Computed values

NiPtCu8 (space group P4/m); EAM (force field); volume 12 Å³ per atom
BiGaO₃ (space group Cm); r²SCAN-L; volume 13 Å³ per atom
FeAsF₆ (space group R-3); DFT-PBEsol (remark: not the ground state; doubtful: two programs disagree under PBEsol); volume 14 Å³ per atom
BaCaMg (space group I4mm), +2% biaxial strain in the (110) plane; DFT-PBEsol; volume 41 Å³ per atom
BaHfP₂O₈ (space group C2/m), -0.75% uniaxial strain along [001]; DFT-PBEsol; volume 15 Å³ per atom
HfZr5Rh4Cu2 (space group I4mm); OFR2; volume 17 Å³ per atom
K2InBr5 (space group C2); CAM-B3LYP+SOC; volume 42 Å³ per atom
L12 MnPt3 (space group Pm-3m), -1.6% biaxial strain in the (110) plane; DFT-r2SCAN; volume 15 Å³ per atom [experiment: unstrained MnPt3 (Pm-3m): volume 14.80 Å³/atom (diffraction)]